trigonal Te was studied in rVV10, where its volume per atom equals 35.7 Å^3/atom. When Te (P3121) is measured, the volume is 33.99 Å³/atom (diffraction).
Li$_2$ZrF$_6$ (lithium zirconium fluoride) in P$\bar{3}$1m was studied in HSEsol, where its volume per atom equals 10.8 Å^3/atom. In experiments on Li2ZrF6 (P-31m), the volume is 11.12 Å³/atom (diffraction).
Within DFT (PBEsol), intermetallic LaPdBi in F$\bar{4}$3m is found to have a lattice constant a of 6.843 Å. When it is measured, a = 6.82 Å.
A15 Cr3Ga in Pm-3n was studied in optB88-vdW, where its lattice constant a equals 4.581 Å. As measured, it has a = 4.645 Å (Cr3Si type).
orthorhombic CuGeO$_3$ was studied in PBE+D3, where its ΔE$_f$ equals -1.16 eV/atom.
B2 CoAl in Pm$\bar{3}$m was studied in LAK, where its spin magnetic moment of Co equals 1.08 μB.
Within r2SCAN0, Na2Mg(CO3)2 in R-3 is found to have a volume per atom of 10.2 Å^3/atom. Experiment gives it a volume of 10.52 Å³/atom (diffraction).
Within SCAN, PtTe (platinum telluride) in R$\bar{3}$m is found to have a volume per atom of 23.0 Å^3/atom. When it is measured, the volume is 22.65 Å³/atom (diffraction).
Within AFQMC, LiN$_3$ (lithium nitride) in C2/m (geometry optimized with r2SCAN) (remark: in a supercell of 12 atoms, carried to the infinite crystal by the RPA) is found to have a volume per atom of 10.6 Å^3/atom.
Within PBE0, chalcopyrite CuGaTe$_2$ is found to have a volume per atom of 27.6 Å^3/atom.
Within PBE0, V$_5$Si$_3$ (vanadium silicide) in I4/mcm is found to have a lattice constant a of 9.291 Å and a cell length c of 4.671 Å. Experimentally, it has a = 9.41, c = 4.747 Å (W5Si3 type).
K3Nb2AsSe11 in Cc was studied in vdW-DF-cx, where its lattice constant a equals 14.822 Å, its b-axis length equals 12.864 Å, its cell length c equals 9.837 Å and its crystallographic angle β equals 99.72 °.